Calculated properties

r2SCAN+U run on RaNp₂F₁₁ (Ibam) finished: Np atomic magnetic moment μ(Np) = 2.17 μ_B
r2SCAN+U+rVV10 run on RbK₂TiCl₆ (P1) finished: Ti atomic magnetic moment μ(Ti) = 0.84 μ_B
r2SCAN meta-GGA run on diiron silicide (Pnma) finished: Si atomic magnetic moment μ(Si) = -0.08 μ_B
r2SCAN+rVV10 run on FrAuUSe₃ (Cmcm) finished: Au atomic magnetic moment μ(Au) = -0.04 μ_B, U atomic magnetic moment μ(U) = 2.03 μ_B
r2SCAN+U run on KCdPuCl₆ (P-31c) finished: Pu atomic magnetic moment μ(Pu) = 4.72 μ_B
r2SCAN+U run on CuMn₂SnCl₈ (P2/m) finished: Cu atomic magnetic moment μ(Cu) = -0.50 μ_B, Mn atomic magnetic moment μ(Mn) = 4.45 μ_B
r2SCAN meta-GGA run on Y₂CuB₄O₁₀ (P2₁/c) finished: Cu atomic magnetic moment μ(Cu) = 0.68 μ_B
r2SCAN+rVV10 run on Rb₃Y₃PuS₈ (R-3m) finished: Pu atomic magnetic moment μ(Pu) = 4.00 μ_B
r2SCAN+U run on Tl₂AgNpBr₈ (P2/m) finished: Np atomic magnetic moment μ(Np) = 3.01 μ_B
r2SCAN meta-GGA run on AgPtO₃ (Fd-3m) finished: Ag atomic magnetic moment μ(Ag) = 0.17 μ_B, Pt atomic magnetic moment μ(Pt) = 0.20 μ_B, O atomic magnetic moment μ(O) = 0.18 μ_B
r2SCAN+U run on GaMoF₆ (R-3) finished: Mo atomic magnetic moment μ(Mo) = 1.78 μ_B
r2SCAN meta-GGA run on C14 ZrFe₂ finished: Zr atomic magnetic moment μ(Zr) = -0.72 μ_B; vs observed: ZrFe2 (Fd-3m): ordered moment = 0.32 μB (for Zr, opposite to the moments of iron, at 4.2 K, by polarised neutron diffraction, on a single crystal)
r2SCAN+U run on Cr2PaNpO8 (C2) finished: Pa atomic magnetic moment μ(Pa) = 0.06 μ_B, Np atomic magnetic moment μ(Np) = 2.57 μ_B
r2SCAN meta-GGA run on Sc₂CuSb (Amm2) finished: Cu atomic magnetic moment μ(Cu) = 0.04 μ_B
r2SCAN meta-GGA run on Rb4Cu3HgF12 (Im-3m) finished: Cu atomic magnetic moment μ(Cu) = 0.76 μ_B
r2SCAN meta-GGA run on Na2In2RhO6 (C2/m) finished: Rh atomic magnetic moment μ(Rh) = 0.56 μ_B